Simulation summary

27R-silicon carbide, ε_[1-100] = -1%, uniaxial by MACE-MPA-0 (machine-learned potential) -> energy relative to the unstrained cell 1.343 meV/atom, uniaxial stress, positive in tension -4.053 GPa
CdZn2O3 [P63mc] by MACE-MPA-0 (machine-learned potential) -> elastic constant C44 23.08 GPa, Poisson's ratio (Hill average) 0.377, longitudinal speed of sound in a polycrystal 5.078 km/s, transverse speed of sound in a polycrystal 2.256 km/s, elastic Debye temperature 315.7 K
GaAlN2 [P3m1] by optB88-vdW -> volume 11 Å³/atom
Ba2 Mo1 Ni1 Se6 [Fm-3m] by DFT (PBEsol) -> lattice constant a 9.851 Å, density 6.274 g/cm³, mean distance to the nearest neighbour 2.636 Å, shortest distance from Mo to its first shell of neighbours 2.515 Å, longest distance from Mo to its first shell of neighbours 2.515 Å
Sn1 Ti12 Tl1 Zn2 [P-6m2] by DFT (PBE) (remark: doubtful: it includes the strain energy of another functional's geometry) -> formation energy -0.1 eV/atom
SnSiGe2 [R3m], -3% biaxial strain in the (0001) plane, other dimensions held by GFN1-xTB (tight binding) -> energy relative to the unstrained cell 23.71 meV/atom, mean in-plane stress, positive in tension -5.235 GPa
RePdAgIn [F-43m] by r2SCAN meta-GGA -> magnetic moment 0.6 μB/atom
Al2 Ga1 In1 N4 [P-42m] by optB86b-vdW -> volume 12 Å³/atom
copper monotelluride (CuTe) [Fm-3m] by DFT-LDA -> bulk modulus 92 GPa
ordered Ta0.5Nb0.5P [Pmc2_1] by DFT (PBE) -> density of states within about 0.2 eV of the Fermi level 0.427 states/eV per atom
ordered Ga0.5Al0.5P [R3m] by DFT (PBEsol) -> hole mass (harmonic mean over directions) 0.262 m_e, shear modulus (Hill average) 49.10 GPa, Young's modulus (Hill average) 123.7 GPa, elastic constant C11 160.6 GPa, elastic constant C12 53.46 GPa
ordered Cd0.5Hg0.5S [Pmn2_1] by MACE-MPA-0+D3(BJ) (machine-learned potential) -> lowest optical phonon at the zone centre (negative if imaginary) 19.96 cm⁻¹
TlI-type AgCl [Cmcm] by HSE06@PBE -> calculated band gap 1.8 eV [expt.: AgCl (Fm-3m): band gap 3.2 eV (298 K)]
potassium chloride (KCl) by WC -> electron effective mass 0.44 m_e [expt.: electron mass 0.9 m_e (polaron mass, approximate, cyclotron resonance)]
Au1 Fe1 O7 V2 [C2], +0.5% (001) biaxial strain by DFT (PBE) -> volume 13 Å³/atom
Cu1 Nb1 O3 [R-3] by MACE-MPA-0+D3(BJ) (machine-learned potential) -> volume 12 Å³/atom [expt.: Cu1 Nb1 O3 (C2/m): volume 13.54 Å³/atom (diffraction)]